1. KCN (Pmmn, No. 59): HSE06, Reuss's bound, as under hydrostatic pressure bulk modulus 16 GPa [observed: KCN (cubic, Fm-3m): bulk modulus 14.3 GPa (single crystal, 298 K, derived from single-crystal elastic constants)]
2. rock-salt CrN (Fm-3m): B3LYP bulk modulus 257 GPa [observed: bulk modulus 257 GPa (powder, 300 K, synchrotron X-ray diffraction in a large-volume press)]
3. skutterudite PrRu4P12: r2SCANh bulk modulus 182 GPa [observed: bulk modulus 207 GPa (filled skutterudite)]
4. rocksalt SrO: PET-OMAD, Reuss's bound at 300 K, on a structure that the potential relaxed and DFT didn't bulk modulus 85 GPa [observed: bulk modulus 90.6 GPa (isothermal, powder XRD compression)]